First-principles data

Compound  Symmetry  System  experiment  Method  Remark  Result
CaZn3O4  I-42m  -0.5% uniaxial strain parallel to [100]  -  r2SCAN meta-GGA  -  lattice constant c 9.158 Å; density 4.776 g/cm³; mean distance to the nearest neighbour 2.010 Å; shortest distance from Zn to its first shell of neighbours 1.974 Å; longest distance from Zn to its first shell of neighbours 1.992 Å
ScMn2AlC  P4/mmm  (001)-layered antiferromagnetic order  -  DFT (PBEsol)  -  lattice constant c 3.835 Å; density 5.092 g/cm³; mean distance to the nearest neighbour 2.123 Å
Ba3ZrTi2O9  P4/mmm  under biaxial strain of +3% in the (100) plane  -  DFT (PBEsol)  -  lattice constant c 12.44 Å; density 5.950 g/cm³; mean distance to the nearest neighbour 2.178 Å; shortest distance from Ba to its first shell of neighbours 2.812 Å; longest distance from Ba to its first shell of neighbours 3.042 Å; strain normal to the (100) plane -1.670 %
CuBr-IV  P4/nmm  +2.25% biaxial strain in the (001) plane  unstrained CuBr (sphalerite, F-43m): density = 5.06 g/cm³  PBE+D3(BJ)  doubtful: the cell may not be fully relaxed  lattice constant c 5.571 Å; density 5.676 g/cm³; mean distance to the nearest neighbour 2.507 Å; shortest distance from Cu to its first shell of neighbours 2.507 Å; strain normal to the (001) plane -2.951 %
TiMoN2  P-6  -0.5% uniaxial strain parallel to [1-100]  -  DFT (PBEsol)  -  lattice constant c 5.533 Å; density 6.999 g/cm³; mean distance to the nearest neighbour 2.004 Å; shortest distance from Mo to its first shell of neighbours 1.963 Å; longest distance from Mo to its first shell of neighbours 2.094 Å; mean transverse strain 0.132 %
ZrScInC  P-6m2  under biaxial strain of -2% in the (10-10) plane  -  r2SCAN meta-GGA  -  lattice constant c 14.80 Å; density 6.089 g/cm³; mean distance to the nearest neighbour 2.486 Å; shortest distance from Sc to its first shell of neighbours 2.309 Å; longest distance from Sc to its first shell of neighbours 2.352 Å; strain normal to the (10-10) plane 1.040 %
Cu3TaTe3Se  R3m  under biaxial strain of -2.4% in the (10-10) plane  -  DFT (PBEsol)  -  lattice constant c 9.954 Å; density 7.336 g/cm³; mean distance to the nearest neighbour 2.473 Å; longest distance from Cu to its first shell of neighbours 2.943 Å
LaFe3O6  P3m1  -  -  DFT (PBEsol)  not the ground state; doubtful  lattice constant c 12.14 Å
B3P2As  I-4m2  +1% uniaxial strain parallel to [100]  -  r2SCAN meta-GGA  -  lattice constant c 13.83 Å; density 3.781 g/cm³; mean distance to the nearest neighbour 1.990 Å; shortest distance from As to its first shell of neighbours 2.044 Å; longest distance from As to its first shell of neighbours 2.053 Å; mean transverse strain -0.112 %
monoclinic WO3  P21/c  -2.4% uniaxial strain along [100]  WO3 (monoclinic, P21/c): a = 7.297, b = 7.528, c = 7.68 Å (powder, P21/n setting, XRD Rietveld refinement, on the paper's own axes)  DFT (PBE)  doubtful  lattice constant c 7.895 Å; longest distance from O to its first shell of neighbours 2.036 Å; mean transverse strain 0.628 %
ordered In0.5Al1.5O3  R3  under biaxial strain of -0.75% in the (10-10) plane  -  DFT (PBEsol)  -  lattice constant c 13.24 Å; density 5.132 g/cm³; mean distance to the nearest neighbour 1.896 Å; shortest distance from In to its first shell of neighbours 2.055 Å; longest distance from In to its first shell of neighbours 2.288 Å; strain normal to the (10-10) plane 0.522 %
Mg5Zn2O7  R-3m  -2.25% uniaxial strain parallel to [11-20]  -  DFT (PBEsol)  -  lattice constant c 51.38 Å; density 4.627 g/cm³; mean distance to the nearest neighbour 2.086 Å; shortest distance from Mg to its first shell of neighbours 2.077 Å; longest distance from Mg to its first shell of neighbours 2.130 Å; mean transverse strain 0.532 %
Hf3Nb2N5  R-3m  +0.5% uniaxial strain parallel to [1-100]  -  r2SCAN meta-GGA  -  lattice constant c 38.79 Å; density 11.72 g/cm³; mean distance to the nearest neighbour 2.229 Å; shortest distance from Nb to its first shell of neighbours 2.231 Å; longest distance from Nb to its first shell of neighbours 2.239 Å; mean transverse strain -0.145 %
Ba2ZrNbO6  P4/mmm  +2% uniaxial strain parallel to [100]  -  DFT (PBE)  -  lattice constant c 8.324 Å; density 6.260 g/cm³; mean distance to the nearest neighbour 2.243 Å; shortest distance from O to its first shell of neighbours 2.031 Å; longest distance from O to its first shell of neighbours 2.132 Å; mean transverse strain -0.449 %
thallium arsenic selenide  R3m  under biaxial strain of +1% in the (10-10) plane  unstrained Tl3AsSe3 (R3m): a = 9.8, c = 7.08 Å, density = 7.7 g/cm³  DFT (PBE)  -  lattice constant c 7.349 Å; density 6.928 g/cm³; mean distance to the nearest neighbour 2.745 Å; shortest distance from Se to its first shell of neighbours 2.428 Å; longest distance from Se to its first shell of neighbours 2.431 Å; strain normal to the (10-10) plane -1.307 %
hexagonal diamond elemental silicon  P6_3/mmc  under biaxial strain of -1% in the (10-10) plane  unstrained Si (cubic, Fd-3m): density = 2300 kg/m³; unstrained Si (δ, hP4, P63/mmc): a = 3.8, c = 6.28 Å (metastable, decompressed from β-Si)  DFT (PBE)  -  lattice constant c 6.299 Å; density 2.320 g/cm³; mean distance to the nearest neighbour 2.349 Å; shortest distance from Si to its first shell of neighbours 2.349 Å; longest distance from Si to its first shell of neighbours 2.362 Å; strain normal to the (10-10) plane 0.468 %
Ag5FCl4  I4/mmm  under biaxial strain of +2% in the (100) plane  -  DFT (PBEsol)  -  lattice constant c 5.304 Å; density 5.634 g/cm³; mean distance to the nearest neighbour 2.498 Å; shortest distance from F to its first shell of neighbours 2.389 Å; longest distance from F to its first shell of neighbours 2.652 Å; strain normal to the (100) plane -2.966 %
iron hemiboride  I4/mcm  -  a = 5.109, c = 4.248 Å (CuAl2 type)  DFT-LDA  doubtful  lattice constant c 4.043 Å
MnFeAl2  P4/mmm  -1% uniaxial strain parallel to [100]  -  DFT (PBEsol)  -  lattice constant c 5.963 Å; density 5.660 g/cm³; mean distance to the nearest neighbour 2.475 Å; shortest distance from Mn to its first shell of neighbours 2.569 Å; longest distance from Mn to its first shell of neighbours 2.981 Å; mean transverse strain 0.321 %
InAlPSb  P3m1  under biaxial strain of +1% in the (10-10) plane  -  DFT (PBE)  -  lattice constant c 7.207 Å; density 4.320 g/cm³; mean distance to the nearest neighbour 2.590 Å; shortest distance from P to its first shell of neighbours 2.527 Å; longest distance from P to its first shell of neighbours 2.599 Å; strain normal to the (10-10) plane -0.732 %
ordered Ge0.5Si0.5O2  P-42_1m  under biaxial strain of +2.4% in the (100) plane  -  DFT (PBEsol)  -  lattice constant c 5.731 Å; density 5.119 g/cm³; mean distance to the nearest neighbour 1.823 Å; shortest distance from Si to its first shell of neighbours 1.806 Å; longest distance from Si to its first shell of neighbours 1.848 Å; strain normal to the (100) plane -2.365 %
Ga3NO3  P6_3/m  under biaxial strain of +2.4% in the (10-10) plane  -  DFT (PBEsol)  -  lattice constant c 3.184 Å; density 4.816 g/cm³; mean distance to the nearest neighbour 1.863 Å; shortest distance from Ga to its first shell of neighbours 1.834 Å; longest distance from Ga to its first shell of neighbours 1.915 Å; strain normal to the (10-10) plane -2.487 %
BST 50/50  P4/mmm  +1.2% uniaxial strain parallel to [100]  -  r2SCAN meta-GGA  -  lattice constant c 3.934 Å; density 5.572 g/cm³; mean distance to the nearest neighbour 2.138 Å; shortest distance from Ba to its first shell of neighbours 2.789 Å; longest distance from Ba to its first shell of neighbours 2.829 Å; mean transverse strain -0.265 %
α-argentic fluoride  -  -3% uniaxial strain parallel to [100]  AgF2 (Pbca): a = 5.073, b = 5.529, c = 5.813 Å (diffraction, on the paper's own axes)  r²SCAN+D3(BJ)  doubtful  lattice constant c 5.655 Å; mean transverse strain 1.300 %
HfGeTi2O8  Pmm2  under biaxial strain of -2% in the (001) plane  -  r²SCAN+rVV10  doubtful  lattice constant c 11.87 Å
SiH  P-3m1  -  a = 3.83, c = 5.4 Å (diffraction)  r²SCAN+D3(BJ)  doubtful  lattice constant c 4.943 Å
anhydrous cadmium sulfate  I-4  -  -  DFT (PBEsol)  doubtful  lattice constant c 7.619 Å
CdAl4  R-3m  +2% uniaxial strain parallel to [11-20]  -  DFT (PBEsol)  -  lattice constant c 35.86 Å; density 4.202 g/cm³; mean distance to the nearest neighbour 2.828 Å; shortest distance from Al to its first shell of neighbours 2.804 Å; longest distance from Al to its first shell of neighbours 3.081 Å; mean transverse strain -0.884 %
BaHgAsF  P4/nmm  -  -  r2SCAN meta-GGA  doubtful  lattice constant c 9.310 Å
rhombohedral rubidium germanium triiodide  R3m  under biaxial strain of -1.5% in the (10-10) plane  -  DFT (PBEsol)  -  lattice constant c 9.943 Å; density 4.638 g/cm³; strain normal to the (10-10) plane 1.180 %
Hf3ZrSi4S4  I4mm  under biaxial strain of -1.6% in the (100) plane  -  DFT (PBE)  -  lattice constant c 15.98 Å; density 7.284 g/cm³; mean distance to the nearest neighbour 2.561 Å; shortest distance from S to its first shell of neighbours 2.610 Å; longest distance from S to its first shell of neighbours 3.163 Å; strain normal to the (100) plane 0.865 %
Ga3AlN4  P3m1  -2.4% biaxial strain in the (10-10) plane  -  DFT (PBEsol)  -  lattice constant c 10.03 Å; density 5.625 g/cm³; mean distance to the nearest neighbour 1.903 Å; shortest distance from N to its first shell of neighbours 1.870 Å; longest distance from N to its first shell of neighbours 1.931 Å; strain normal to the (10-10) plane 1.606 %